First-principles data

SnAuSc [No. 194] was studied in r2SCAN, where its volume equals 20.8 Å³/atom. Experiment gives SnAuSc (F-43m) a volume of 22.04 Å³/atom (diffraction).

Within PBE, Au [Fm-3m] (at 2 GPa) is found to have a volume of 18.0 Å³/atom. When Au (Fm-3m) at ambient pressure is measured, the volume is 16.88 Å³/atom (293 K, diffraction).

β-Pd3Mg was studied in PET-OMat-S (machine-learned potential), where its volume equals 15.6 Å³/atom.

Within PBEsol, CuMgO2 [No. 160] is found to have a lowest optical phonon at the zone centre (negative if imaginary) of 111.1 cm⁻¹.

SrGaSiH [P3m1] (+2% biaxial strain in the (0001) plane) was studied in PBE0@PBE, where its theoretical band gap equals 1.25 eV.

Within PBE, NbHf3C4 [No. 221] is found to have a volume of 12.2 Å³/atom.

NbZn2 [Fd-3m] was studied in PET-MAD-S 1.6 (machine-learned potential), where its bulk modulus equals 139 GPa.

MoP2 [P6/mmm] was studied in PBEsol, where its formation energy equals 0.36 eV/atom.

Zn2MgO3 [No. 156] was studied in GW (G₀W₀@PBE), where its theoretical band gap equals 2.65 eV. Experimentally, Zn2MgO3 (alloy, P63mc) has a band gap of 3.99 eV (film, optical transmission).

rock-salt titanium mononitride (+1.6% [111] uniaxial strain) was studied in optB88-vdW, where its density of states within about 0.2 eV of the Fermi level equals 0.439 states/eV per atom, its mean Fermi velocity equals 6.750 10⁵ m/s, its Drude plasma energy (mean over directions) equals 7.491 eV, its Drude plasma energy (in the basal plane) equals 7.562 eV, its Drude plasma energy (along c) equals 7.346 eV and its resistivity times mean free path, ρλ (mean over directions) equals 6.127 10⁻¹⁶ Ω m². In experiments on unstrained TiN (Fm-3m), the plasma energy is 7 eV.

rock-salt sodium bromide (at 0.5 gigapascals) was studied in PET-OMAD-S (machine-learned potential), where its volume equals 25.5 Å³/atom. In experiments on NaBr (Fm-3m) at ambient pressure, the volume is 26.65 Å³/atom (305 K, diffraction).

PtS [P42/mmc] (-1.5% uniaxial strain along [001]) was studied in GFN1-xTB (tight binding) (remark: doubtful: it relaxed to a cell whose proportions differ from the given one's by over 8%), where its energy relative to the unstrained cell equals 1.037 meV/atom and its uniaxial stress, positive in tension equals -1.236 GPa.

ordered Sc0.5In0.5N [No. 166] was studied in PBEsol, where its elastic Debye temperature equals 594.7 K.

Within PBEsol, LiBaF3 [Pm-3m] is found to have a lowest optical phonon at the zone centre (negative if imaginary) of 128.7 cm⁻¹, a mean lattice thermal conductivity at 300 K of 2.797 W/(m K) and a mean lattice thermal conductivity at 300 K with a single isotope of each element of 2.806 W/(m K).

Within r2SCAN, AgRuTa2 [No. 139] is found to have a formation energy of 0.10 eV/atom.

ordered AlP0.5As0.5 [No. 156] ((11-20)-plane biaxial strain: -1.2%) was studied in HSE06, where its theoretical smallest direct gap equals 2.618 eV.